Computed values

| crystal | space group | system | theory | remark | result | experiment |
|---|---|---|---|---|---|---|
| orthorhombic AgInGa | #46 | on the lattice of AgInSn | DFT-PBEsol | - | mean distance to the nearest neighbour 2.902 Å; mean distance from the Ga site to its 15 nearest neighbours 3.359 Å | - |
| tetragonal AgGaSe2 | #115 | +1.6% uniaxial strain along [110] | GW (G0W0 from r²SCAN) | - | calculated band gap 0.80 eV | unstrained AgGaSe2 (I-42d): band gap 1.7 eV (optical absorption edge) |
| rhombohedral Sc3S2 | #166 | +4.5% shear strain between [11-20] and [0001] | hybrid DFT (HSE06) | - | calculated band gap 0.00 eV | - |
| trigonal SrAlGaGe2O8 | #143 | - | WC | doubtful: it includes the strain energy of another functional's geometry | formation energy -2.20 eV/atom | - |
| cubic NiAlGe | #216 | at 12 GPa | hybrid DFT (HSE06) | - | calculated band gap 0.00 eV | - |
| tetragonal Sr4PbSe5 | #87 | - | DFT-PBEsol | - | lowest optical phonon at the zone centre (negative if imaginary) 45.50 cm⁻¹; mean electronic relative permittivity 6.874; long-wavelength refractive index (mean over directions) 2.622; birefringence (extraordinary less ordinary index) 0.271 | - |
| orthorhombic WTiC2 | #38 | - | DFT (r2SCAN) | - | resistivity at 300 K 81.4 μΩ cm | - |
| ZnCd2SSe2 | P3m1 | - | LAK | - | calculated band gap 0.27 eV | - |